crystal	space group	case	theory	remark	result	measured
(11$\bar{2}$0) In$_2$Ga$_2$AlAs$_5$ surface	R3m, No. 160	thickness t = 4.1 Å	AM05	-	computed band gap 1.73 eV	-
AlB2-type HfB2	P6/mmm	O substituting for B, 1 in 16	MACE-MPA-0 (machine-learned potential)	-	substitution energy 0.55 eV	-
InZrCN	P4/mmm	(110) surface, 7.0 Å film	LDA	-	work function 4.05 eV	-
Ca$_3$Hg$_2$	-	slab cut parallel to the (100) plane, t ≈ 8 Å, outermost Hg atoms replaced with Mg	PBE	-	work function 3.03 eV	-
rock-salt MgS	Fm-3m	P substituting for S, 1 in 27	PBE	-	computed widest gap near the Fermi level 2.180 eV; computed gap between filled and empty levels 0.000 eV	-
TiIrO4	P-421m	In substituting for Ti, 1 in 4	MS2	-	density of states within about 0.4 eV of the Fermi level 0.355 states/eV per atom	-
β-lithium aluminide	Fd$\bar{3}$m, No. 227	-	r2SCAN	-	density of states within about 0.2 eV of the Fermi level 0.134 states/eV per atom	-
(001) NaCl-type lithium bromide surface	-	thickness t = 16.5 Å	r2SCAN	-	mean distance to the nearest neighbour 2.676 Å; distance between the film's outermost nuclei 13.83 Å; shortest distance between two atoms 2.594 Å	-
NbWTe₂S₂	-	atomically thin sheet	PBEsol	doubtful	density of states within about 0.4 eV of the Fermi level 0.517 states/eV per atom	-
AgAu	P4/mmm	(101) surface, 14.1 Å film	r2SCAN	-	density of states within about 0.2 eV of the Fermi level 0.247 states/eV per atom	-
Hf$_2$SSe$_3$	Pm, No. 6	two-dimensional (2D) nanosheet, 2L	rev-vdW-DF2	-	hole mass (harmonic mean over directions) 0.189 m_e	-
2H-SnS2	P-3m1	sheet, 2 layers	LDA	-	computed smallest direct gap 1.617 eV	bulk SnS2 (CdI2 type (C6), P-3m1): smallest direct gap 2.88 eV (direct transition, optical absorption)
(001) face-centered cubic titanium surface	-	thickness t = 12.2 Å	PBEsol	-	mean distance to the nearest neighbour 2.792 Å; distance between the film's outermost nuclei 9.915 Å; shortest distance between two atoms 2.754 Å	-
TiNbGe4	F222	-	r2SCAN	-	density of states within about 0.4 eV of the Fermi level 0.329 states/eV per atom	-
(11$\bar{2}$0) wurtzite SiGe surface	P6$_3$mc, No. 186	H-capped slab of thickness 3.9 Å	PBEsol	doubtful: it includes the strain energy of another functional's geometry	surface energy relative to the bulk and H2 molecules 0.244 J/m²	-
Sr$_2$Cu$_3$NiAs$_4$	C222, No. 21	-	SevenNet-l3i5 (machine-learned potential)	-	volume 19.1 Å³ per atom	-
Co$_2$HfSi$_2$	I4/mmm, No. 139	-	PBEsol	-	volume 13.0 Å³ per atom	-
Pt$_3$PdSi$_2$	C222, No. 21	neutral vacant Pt site (VPt) (site 2 of 3), cell size N$_{atoms}$ = 24	PBE	-	mean outward shift of the defect site's first shell of neighbours -0.077 Å; largest shift of a host atom 0.085 Å	-
GaAl4As5	Imm2	-	PBE	-	computed widest gap near the Fermi level 1.410 eV; computed gap between filled and empty levels 1.410 eV	-
Hf4ZrN5	I4/mmm	O substituting for N (next to 2 Hf and 4 Zr), 10% O	r2SCAN	-	lattice constant a 3.198 Å; lattice constant c 22.66 Å; mean distance from the doped site to its 6 nearest neighbours 2.287 Å; change in volume per atom -0.055 %	-
TiMoN2	P-6m2	-	PBE	without LO-TO splitting	highest zone-center phonon frequency 576 cm⁻¹	-
KRbAu$_2$	Fm$\bar{3}$m, No. 225	-	r2SCAN	-	computed widest gap near the Fermi level 0.245 eV; computed gap between filled and empty levels 0.245 eV	-
SnSi$_9$C$_2$	Cm, No. 8	-	PBEsol	-	density of states within about 0.4 eV of the Fermi level 0.128 states/eV per atom	-
MnNi$_2$In	Fm$\bar{3}$m, No. 225	neutral vacant Mn site (VMn), cell size N$_{atoms}$ = 32	PBE	-	mean outward shift of the defect site's first shell of neighbours 0.046 Å; largest shift of a host atom 0.053 Å	-
CaMgF$_4$	I4$_1$md, No. 109	-	PET-MAD-S 1.6+D3(BJ) (machine-learned potential)	-	volume 13.1 Å³ per atom	-
orthorhombic barium disilicide	-	neutral native Si interstitial (Si$_\text{i}$), cell size N$_{atoms}$ = 24	PBEsol	-	computed gap between filled and empty levels 0.000 eV	-
Ge4S2SeTe	Pm	sheet, 2 layers	LDA	doubtful	ionization potential 4.76 eV	-
(100) Mn$_2$CuSn surface	Ama2, No. 40	thickness t = 6.4 Å	PBEsol	-	net magnetic moment 1.43 μB per atom	-
(110) SrCu$_2$Sb$_2$ surface	P4/nmm, No. 129	thickness t = 9.0 Å	optB86b-vdW	-	density of states within about 0.2 eV of the Fermi level 0.429 states/eV per atom	-
(001) C54 titanium disilicide surface	-	thickness t = 10.6 Å	r2SCAN	-	density of states within about 0.2 eV of the Fermi level 0.540 states/eV per atom	-
(010) CoFe surface	Cmmm, No. 65	thickness t = 15.9 Å	PET-OMat-S (machine-learned potential)	-	surface energy 2.30 J/m²	-
wurtzite InSb	P63mc	-	PBE+D3	-	volume 35.9 Å³ per atom	InSb (F-43m): volume 33.98 Å³/atom (diffraction)